H5BNCl (Cmc21): calculated and measured properties

Volume. Measurements give 10.29 Å³/atom (150 K, diffraction). Calculations give 9.74 Å³/atom with r2SCAN+rVV10, 9.536 Å³/atom with SevenNet-l3i5+D3(BJ) (machine-learned potential), 8.588 Å³/atom with LDA, 10.02 Å³/atom with HSE06+D3, 9.766 Å³/atom with rev-vdW-DF2 and 9.628 Å³/atom with r2SCAN+D3(BJ).